First-principles data

GaAlNP in Cm, -3% biaxial strain parallel to (010) | GW (G₀W₀@PBE) | calculated electronic band gap: 1.15 eV
Ga2PAs in P3m1 | PET-OMAD-S (machine-learned potential) | ΔHf: -0.34 eV per atom
Bi2FeGaO6 in R3 | MACE-MPA-0 (machine-learned potential) | stiffness matrix element C44: 38.61 GPa | Voigt-Reuss-Hill Poisson ratio ν_VRH: 0.305 | isotropic aggregate VP: 4.343 km/s | S-wave velocity of the polycrystalline material: 2.301 km/s | Debye temperature from elastic wave velocities: 326.9 K
Si2C3 in R3m, at a pressure of 9 GPa | non-SCC DFTB (tight binding) | mean atomic volume: 10.0 Å³/atom
Fe2CoNi3B6 in Amm2, -1.5% biaxial strain parallel to (010) | PBEsol | net magnetization: 0.18 Bohr magnetons per atom
SnGe3 in R3m | PBE | mean atomic volume: 27.0 Å³/atom
AlB3N2P2 in R3m, at a pressure of 6 GPa | LAK | direction-averaged hole mass mh (harmonic mean): 0.386 m_0
MgSnSiO5 in Amm2, +0.8% axial strain in the [001] direction | r²SCAN | E(ε) − E(0): 0.477 meV/atom | uniaxial stress (tension positive): 1.715 GPa
Sn3SiO8 in R-3, uniaxial strain ∥ [11-20]: +3%, transverse dimensions constant | MACE-MPA-0 (machine-learned potential) | E(ε) − E(0): 11.24 meV/atom | uniaxial stress (tension positive): 11.13 GPa
Ba3MgNb2O9 in P-3m1, at a pressure of 5 GPa | HSE06@PBE | calculated electronic band gap: 4.72 eV
VFeSb in F-43m | r²SCAN | calculated electronic band gap: 0.62 eV
chalcopyrite CuGaSe2 in I-42d | PET-OMAD-S+D3(BJ) (machine-learned potential) (remark: without LO-TO splitting) | highest phonon wavenumber at q = 0 (without LO–TO splitting): 253 1/cm; vs measured: highest zone-centre phonon 257 cm⁻¹ (polarised infrared reflectivity)
PtPd2NiSi4 in Pm, +1.5% biaxial strain in (001), no Poisson relaxation | PBE | ⟨dNN⟩: 2.409 Å | smallest first-neighbour distance of nickel: 2.376 Å | maximum first-shell bond length around nickel: 2.537 Å
CoNiAl2 in Pmn21 | PBEsol | DOS near EF (about ±0.2 eV): 0.648 states/eV per atom
In2GaAlN4 in P3m1, +0.8% biaxial strain parallel to (0001) | PBEsol | strain along the (0001) plane normal: -0.484 %
NiSi2 in Fm-3m, +3.6% axial strain in the [001] direction | PET-OMat-S (machine-learned potential) | E(ε) − E(0): 4.049 meV/atom | uniaxial stress (tension positive): 2.713 GPa